Computed values

## Rh5Ni2Li7B4 (No. 38)
DFT-r2SCAN results
formation energy per atom: -0.38 eV atom⁻¹

## MnFeCo4Si2 (P4/mmm)
DFT-r2SCAN results
max. atomic moment: 3.23 μ_B
spontaneous magnetization: 1.47 T
magnitude of the spin polarisation of the Fermi-level density of states: 100 %
magnetic energy difference ΔE = E_other − EFM (lowest-energy other order): 144 meV per magnetic atom
experiment: Co2Fe0.5Mn0.5Si (alloy, Heusler, Fm-3m): saturation moment per atom = 1.38 μB (epitaxial film, SQUID magnetometry)

## CaNH (No. 62), start: HSE06
derived from G₀W₀@HSE06 results
ΔEg (G₀W₀ − HSE06): 1.19 eV

## ReTa2B3 (No. 63)
DFT-PBE results
mass density: 14.77 g/cm^3
E_hull (compound itself excluded from the hull): 73 meV atom⁻¹
cohesive energy: 7.74 eV atom⁻¹
density of states at the Fermi energy: 0.31 per eV per atom

## ThCaF6 (No. 187)
PBE0 results
total magnetic moment per atom: 0.00 μB per atom

## CoPt2Zn (P4/mmm)
DFT-r2SCAN results
atomic volume: 13.9 Å³ per atom

## VCrFeO7 (No. 146)
r2SCAN+U results
max. atomic moment: 3.94 μ_B
spontaneous magnetization: 0.00 T
magnetic energy difference ΔE = E_other − EFM (lowest-energy other order): -7 meV per magnetic atom

## K2NaCoCl6 (C2/m)
r2SCAN+rVV10 results
formation energy per atom: -1.72 eV atom⁻¹

## Th3BC (No. 12)
DFT-r2SCAN results
atomic volume: 22.3 Å³ per atom

## YSiTe3 (No. 14)
r2SCAN+rVV10 results
theoretical energy gap: 1.50 eV

## AlCrVO7 (P1)
r2SCAN+U results
mass density: 3.23 g/cm^3
E_hull (compound itself excluded from the hull): 27 meV atom⁻¹

## ReMgO3 (No. 161)
DFT-r2SCAN results
max. atomic moment: 1.30 μ_B
spontaneous magnetization: 0.00 T
magnetic energy difference ΔE = E_other − EFM (lowest-energy other order): -227 meV per magnetic atom

## Pd3La3GeP2 (No. 194)
DFT-r2SCAN results
formation energy per atom: -1.30 eV atom⁻¹

## Pd3MnCsAs2 (No. 62)
r2SCAN+rVV10 results
atomic volume: 21.6 Å³ per atom

## BaGeBr4 (P21)
r2SCAN+rVV10 results
mass density: 4.56 g/cm^3
E_hull (compound itself excluded from the hull): 17 meV atom⁻¹
cohesive energy: 3.58 eV atom⁻¹

## Sc2TiBeC4 (Immm)
DFT-r2SCAN results
total magnetic moment per atom: 0.00 μB per atom

## Cu3Si (No. 139)
DFT-r2SCAN results
formation energy per atom: -0.04 eV atom⁻¹
experiment: Cu3Si (phase not stated): formation enthalpy = -0.0352 eV/atom

## Cr8Ba9Si4O30 (No. 155)
r2SCAN+U results
formation energy per atom: -2.79 eV atom⁻¹

## TiBe2Ca2N4 (No. 11)
DFT-PBE results
total magnetic moment per atom: 0.00 μB per atom

## Ir2S3 (No. 60), spin polarisation off
DFT-PBE results
atomic volume: 16.0 Å³ per atom

## Fe4Rb4O7F2 (No. 150)
DFT-r2SCAN results
max. atomic moment: 3.51 μ_B
spontaneous magnetization: 0.00 T
magnetic energy difference ΔE = E_other − EFM (lowest-energy other order): -445 meV per magnetic atom

## Au4P2S6 (No. 1)
optB86b-vdW results
total magnetic moment per atom: 0.00 μB per atom

## NiCr (No. 123)
DFT-PBE results
atomic volume: 11.5 Å³ per atom

## dolomite-type MgCdC2O6 (No. 148)
DFT-r2SCAN results
mass density: 4.14 g/cm^3
E_hull (compound itself excluded from the hull): -6 meV atom⁻¹
cohesive energy: 5.37 eV atom⁻¹

## NaK4Te3 (No. 87)
r2SCAN+rVV10 results
total magnetic moment per atom: 0.00 μB per atom

## BaCuF4 (Cmcm)
DFT-HSE06 results
total magnetic moment per atom: 0.00 μB per atom

## Fe2CuLiTe4 (No. 121)
r2SCAN linear response, mean field results
Néel temperature in the mean-field approximation (linear response): 994 K

## MgTi3Ni2B4 (Pmmm)
DFT-r2SCAN results
total magnetic moment per atom: 0.00 μB per atom

## CdNa2Se2 (No. 115)
r2SCAN+rVV10 results
theoretical min. direct gap: 1.41 eV

## AlMgBO4 (No. 82)
the learned potential PET-MAD, at its own relaxed structure and not DFT's results
volume V after geometry optimisation with a machine-learned force field: 10.16 Å³ per atom
MLFF-predicted E_form after MLFF relaxation: -2.965 eV atom⁻¹
MLIP energy above competing phases (MLIP-relaxed structures): 72 meV atom⁻¹
experiment: AlMgBO4 (Pnma): volume = 8.66 Å³/atom (diffraction)

## TaPaRb2Se6 (No. 186)
r2SCAN+rVV10 results
mass density: 5.67 g/cm^3
E_hull (compound itself excluded from the hull): 45 meV atom⁻¹
cohesive energy: 4.59 eV atom⁻¹

## Zn2Np (No. 191)
DFT-r2SCAN results
total magnetic moment per atom: 0.00 μB per atom